Calculated properties

Mn2ReCSn [P4/mmm, #123], (001) biaxial strain, ε = -0.5% / GGA-PBEsol / volume 12.3 Å³/atom
Bi4P [I4/mmm, #139] / PBE+D3 / volume 28.1 Å³/atom
CuP2BiSe6 [P-31c, #163], uniaxial strain ∥ [11-20]: -0.75% / PBE+D3(BJ) / volume 23.8 Å³/atom; vs measured: unstrained CuP2BiSe6 (P-31c): volume 24.57 Å³/atom (293 K, diffraction)
h-BN [P63/mmc], -0.75% uniaxial strain along [1-100] / GFN1-xTB (tight binding) / volume 9.1 Å³/atom; vs measured: unstrained BN (P63/mmc): volume 9.04 Å³/atom (diffraction)